Compound; Symmetry; System; measured; Method; Remark; Result
SiTe; P-3m1; sheet, 1 layer; -; r2SCAN; -; density of states within about 0.2 eV of the Fermi energy 0.094 states/eV per atom
Ir₆Ti₆YZr₅; P1̄, triclinic; closely spaced impurity pair; -; r2SCAN; -; "density of states within about 0.4 eV of the Fermi energy 0.736 states/eV per atom; E(pair) − E(isolated defects) -0.080 eV"
CsTlCl2; R3m; -; -; PET-OMat-S (machine-learned potential); -; "Hill shear modulus 6.07 GPa; Young's modulus E in the Hill approximation 16.08 GPa; C11 21.80 GPa; C12 12.56 GPa; C13 10.71 GPa; C33 26.43 GPa"
3R-copper scandium oxide; -; -; a = 3.22, c = 17.1 Å (3-layer polytype, powder); HSE06; -; "unit-cell edge length a 3.223 angstrom; c-axis lattice parameter 17.05 angstrom; volumetric mass density 4.563 g/cm^3; average nearest-neighbor distance 1.903 angstrom; mean bond length at the Sc site for 6-fold coordination 2.117 angstrom"
AgGd₂Zn; P4/mmm, tetragonal; (110) face, film 5.1 angstroms in thickness; -; PBEsol+U+SOC; -; work function φ 3.3 eV
ScVAu4; P4/mmm; (101) surface, 12.8 Å film; -; HSE06; -; computed energy band gap 0.0 eV
SSnTe; I4₁md, tetragonal; neutral Te_{Sn}, 24-atom simulation cell, with respect to the elemental phases; -; LDA; doubtful: it includes the strain energy of another functional's geometry; energy of formation 0.6 eV
Ag2Cu3NiSn2; Pmm2; neutral Ni-on-Ag antisite, 32-atom cell, from the pure elements; -; vdW-DF2; doubtful: it includes the strain energy of another functional's geometry; energy of formation -1.1 eV
Ca₂Ga₆Zn; C2/m, monoclinic; (110) face, film 10.1 angstroms in thickness; -; r2SCAN; -; density of states within about 0.2 eV of the Fermi energy 0.340 states/eV per atom
α-cristobalite SiO2; P41212; Fe substituting for Si, 6.25% Fe; undoped SiO2 (quartz, P3121): band gap 9.0 eV (approximate); SCAN+rVV10; -; "computed width of the largest electronic gap close to EF 2.533 eV; computed ε(lowest unoccupied) − ε(highest occupied) 1.010 eV"
BaIrP₂Rh; I4̄m2, tetragonal; (100) face, film 3.9 angstroms in thickness; -; PBEsol; doubtful: the cells may differ in a second way, such as a distortion that only some of them made, so their differences needn't come from the stated change; specific surface energy 1.3 J/m²
TiCrAlC; P-6m2; -; -; r2SCAN; -; density of states within about 0.2 eV of the Fermi energy 0.677 states/eV per atom
CoFe₃; Cmmm, orthorhombic; neutral V_{Co}, calculated in a cell of 32 atoms; -; r2SCAN; -; "density of states within about 0.4 eV of the Fermi energy 0.509 states/eV per atom; electron spin polarization in an energy window around EF -49.41 %; total magnetic moment per cell 77.1 Bohr magnetons; largest atomic spin magnetic moment 2.977 Bohr magnetons"
Bi₂LaO₆Sc; R3, rhombohedral; Sn_{Bi} (site 2 of 2), 1 in every 6 substituted; -; PBEsol; -; energy of substitution 0.2 eV
N₆TaTi₂Zr₃; C2/m, monoclinic; (010) face, film 4.7 angstroms in thickness; -; HISS; doubtful: it includes the strain energy of another functional's geometry; specific surface energy 2.8 J/m²
IrNi₃; P4/mmm, tetragonal; (110) face, film 7.3 angstroms in thickness; -; LDA; -; net magnetic moment μ 0.5 μB/atom
Au3CuSn4; P-3m1; neutral Au vacancy (site 4 of 4), 48-atom cell; -; r2SCAN; -; density of states within about 0.4 eV of the Fermi energy 0.349 states/eV per atom
RuSn₈; P6̄2m, hexagonal; -; -; HSE06; -; V/N 25 A^3/atom
AuGaMg₂Se₄; I4̄2m, tetragonal; (100) face, film 8.9 angstroms in thickness; -; HSE06; -; computed direct gap Eg,dir 2.219 eV
BaCuSn; P4/nmm, tetragonal; -; -; r2SCAN; -; density of states within about 0.4 eV of the Fermi energy 0.589 states/eV per atom
Mn₃PtS₈; R3̄m, rhombohedral; 2D slab, 1-layer slab; -; LDA; -; electron affinity 6.0 eV
Y3PtIn3Sn2; P-62m; (10-10) surface, 19.5 Å film; -; optPBE-vdW; -; computed energy band gap 0.0 eV
hafnium germanate; P4/nbm, tetragonal; (100) face, film 5.1 angstroms in thickness; -; r2SCAN; -; ionization potential (IP) 7.7 eV
CCaCsFO₃; P6̄2m, hexagonal; Ge_{C} (site 2 of 2), 1 in every 6 substituted; -; BLYP; doubtful: it includes the strain energy of another functional's geometry; energy of substitution 1.9 eV
Y4SiSe3; I4/mmm; neutral Se vacancy (site 2 of 2), 32-atom cell, from the pure elements; -; r2SCAN; -; energy of formation 4.7 eV
B2 W₀.₅Mo₀.₅; -; neutral Mo_{W}, 32-atom supercell, Mo-rich conditions; -; HSE06; doubtful: it includes the strain energy of another functional's geometry; energy of formation 0.0 eV
AsInS₃; Immm, orthorhombic; -; -; SevenNet-l3i5 (machine-learned potential); -; maximum phonon frequency at Γ (simulation cell) 446.0 cm-1
BMnSi; P2₁/m, monoclinic; -; -; PBEsol; -; "unit-cell edge length a 4.027 angstrom; b 2.847 angstrom; c-axis lattice parameter 5.179 angstrom; volumetric mass density 5.345 g/cm^3; average nearest-neighbor distance 1.983 angstrom; lattice angle β of the conventional cell 101.0 deg"
thallium(I) hexafluoroarsenate; R3̄, rhombohedral; -; -; r2SCAN; -; computed direct gap Eg,dir 5.283 eV
PuOsB4; Cmmm; (010) surface, 9.4 Å film; -; optPBE-vdW; "not the ground state; doubtful: it includes the strain energy of another functional's geometry"; specific surface energy 2.7 J/m²
Cd₂MgSTe₂; Cm, monoclinic; Sb_{Te} (next to 2 Cd and 2 Mg), 1 in every 12 substituted; -; PBEsol; -; "computed width of the largest electronic gap close to EF 0.665 eV; computed ε(lowest unoccupied) − ε(highest occupied) 0.000 eV"
NbRuAu; Cmcm; (100) surface, 4.6 Å film; -; vdW-DF; -; computed energy band gap 0.0 eV